Simulation summary

hybrid DFT (HSE06) gives MgTaPt6 [P4/mmm] a volume of 15.3 A^3/atom.
GAM gives PtCo2Ge2 [P4/mbm] a volume of 12.7 A^3/atom.
LAK predicts that fluorite-type platinum dialuminide (ε_[111] = +2%, uniaxial) has a volume of 17.4 A^3/atom. In the lab, unstrained PtAl2 (Fm-3m) shows a volume of 17.20 Å³/atom (diffraction).
MACE-MPA-0 (machine-learned potential) gives K2AgAuTe2 [P-6m2] a volume of 33.4 A^3/atom.
MACE-MPA-0 (machine-learned potential) predicts that Ir3CuAl3 [R3m] (-1.2% equibiaxial strain in (10-10)) has a volume of 14.1 A^3/atom.
DFT (r2SCAN) gives CoAl2Ga2 [C2/m] a volume of 15.0 A^3/atom.
TM gives HgZr2Mo [P4/mmm] a volume of 19.8 A^3/atom.
DFT (r2SCAN) predicts that ScNiAl2 [Cmcm] has a volume of 15.8 A^3/atom.
DFT (r2SCAN) gives AgAl7 [Fm-3m] a volume of 16.1 A^3/atom.
MACE-MPA-0 (machine-learned potential) gives PbTiAs2O8 [C2/m] a volume of 14.8 A^3/atom.
DFT (r2SCAN) predicts that MgSc2Fe [P4/mmm] (+1% biaxial strain in the (001) plane) has a volume of 19.5 A^3/atom.
HISS gives Ag2CdGeS3Se [Cm] a volume of 23.7 A^3/atom.